Computed values

## HgPtF6 [#148], ε_[0001] = +1.6%, uniaxial
HSE06 results
computed band-gap energy: 3.7 eV

## Cu2MgSiS2Se2 [#5]
HSE06 results
cell volume per atom: 20 Å3/atom

## Ti4MnPd3 [P4/mmm]
r2SCAN results
mass density: 7.910 g cm⁻³
mean nearest-neighbor separation: 2.668 Å
lattice parameter along the a axis: 2.915 Å
c-axis lattice parameter: 13.97 Å
average nearest-neighbor distance at the 14-coordinate Pd site: 2.925 Å

## ordered TaRuSi0.5Ge0.5 [#6]
PBEsol results
computed band-gap energy: 0.0 eV

## Kr [#194]
r2SCAN results
remark: doubtful
directionally averaged hole effective mass (harmonic mean): 3.153 m_0

## Zn5MgS4Te2 [#146]
PBEsol results
bulk modulus B: 63 GPa

## ordered GeS0.25Se0.75 [#6], ε_[010] = +2%, uniaxial
r2SCAN+rVV10 results
lattice parameter along the a axis: 4.435 Å
b lattice parameter: 3.830 Å
c-axis lattice parameter: 10.88 Å
mass density: 5.030 g cm⁻³
mean nearest-neighbor separation: 2.508 Å
shortest Se–neighbor distance in the first coordination shell: 2.549 Å

## Cu3BaO4 [#65], ε_[001] = +0.75%, uniaxial
PBEsol results
cell volume per atom: 15 Å3/atom
measured: unstrained Cu3BaO4 (Cmmm): volume = 14.97 Å³/atom (diffraction)

## BaTeF6 [#5]
HSE12s results
computed smallest direct gap: 6.190 eV
median optical transition energy E_med: 12.02 eV

## MgSiO3 post-perovskite [#63], under 4.5 GPa
LAK results
reflectance R at λ = 589 nm: 7.156 %
index of refraction at 589 nm: 1.730
extinction coefficient at 589 nm: 0.000
index of refraction at 193 nm: 1.917
extinction coefficient at 193 nm: 0.006
measured: MgSiO3 (enstatite (orthorhombic)) at ambient pressure: refractive index = 1.65 (at 589 nm, single value)

## AgEuTeF [#129], ε_[110] = +1.5%, uniaxial
HSE06 results
net magnetization: 1.8 μB/atom

## ordered Ba0.5Sr2.5Au2Zn2As4 [#12], under 1 GPa
r2SCAN results
maximum first-shell bond length around gold: 2.563 Å
relative volume change: -1.650 %

## Ni5Ag4 [I4/mmm]
LAK results
remark: doubtful: it includes the strain energy of another functional's geometry
ΔEf: 0.4 eV/atom

## HgTe [F-43m]
WC results
remark: doubtful: it includes the strain energy of another functional's geometry
ΔE relative to P63/mmc: -143.6 meV per atom

## C10H8 [#14]
SevenNet-0+D3(BJ) (machine-learned potential) results
lowest zone-center optical phonon frequency (negative if imaginary): 65.01 1/cm

## BiMgBaF [#129]
BLYP results
remark: doubtful: it includes the strain energy of another functional's geometry
ΔEf: -2.0 eV/atom

## ordered Sn0.5Ge0.5Se0.5Te0.5 [#160], ε_[0001] = +3%, uniaxial
r2SCAN+rVV10 results
cell volume per atom: 28 Å3/atom

## Fe3N [P6322], spins parallel
vdW-DF2 results
electronic density of states near the Fermi level (within about 0.4 eV): 0.958 states/eV per atom
electron spin polarization in an energy window around EF: -44.11 %
largest single-site spin moment (m_max): 2.106 μ_B
measured: Fe3N (P6322): ordered moment = 2 μB (powder, for Fe, SQUID magnetometry)

## ordered PtS1.6Se0.4 [#164], +3% [1-100] uniaxial strain, lateral dimensions fixed
HSE06+D3 results
mean nearest-neighbor separation: 2.403 Å
shortest Pt–neighbor distance in the first coordination shell: 2.385 Å
maximum first-shell bond length around platinum: 2.488 Å

## Ru2NiCu5 [C2/m]
v2-sregTM results
electronic density of states near the Fermi level (within about 0.2 eV): 0.848 states/eV per atom

## Cd3S2Se [#160]
HSE06 results
ΔEf: -0.8 eV/atom

## HfZr3Co4Pt4In4 [P-43m], spins up-up-down-down
mBEEF results
net magnetization: 0.0 μB/atom

## ordered Hf0.8Ti0.2C [#166]
r2SCAN results
mass density: 11.34 g cm⁻³
mean nearest-neighbor separation: 2.285 Å
lattice parameter along the a axis: 3.245 Å
c-axis lattice parameter: 39.62 Å
average nearest-neighbor distance at the 6-coordinate Hf site: 2.306 Å

## AuFeClBr3 [P1]
HSE06 results
computed band-gap energy: 2.0 eV

## NaCl-type SnS
r2SCAN results
ΔE relative to Imm2: 26.53 meV per atom

## In2Ga2PSb3 [P3m1], -2.4% biaxial strain in the (0001) plane, other dimensions held
PBEsol results
strain-induced change in total energy: 12.97 meV per atom
average in-plane stress (tensile positive): -2.977 GPa

## Al2RuRh4Cr [#123]
r2SCAN results
electronic density of states near the Fermi level (within about 0.2 eV): 0.569 states/eV per atom
electron spin polarization in an energy window around EF: -23.55 %
largest single-site spin moment (m_max): 2.694 μ_B

## NbNa3O8 [#121]
PBEsol results
ΔEf: -1.4 eV/atom

## CaPS3 [#148]
PET-OMat-S+D3(BJ) (machine-learned potential) results
lowest zone-center optical phonon frequency (negative if imaginary): 62.16 1/cm

## Ta4BaC6 [#123], ε_[110] = -1%, uniaxial
PBEsol results
electronic density of states near the Fermi level (within about 0.4 eV): 0.548 states/eV per atom
strain-induced change in total energy: 0.458 meV per atom
axial stress under uniaxial loading (tensile positive): -0.892 GPa

## FeMnNbSc [#129]
PBEsol results
net magnetization: 0.1 μB/atom

## BiGaAg2GeO6 [#5]
LAK results
median optical transition energy E_med: 6.658 eV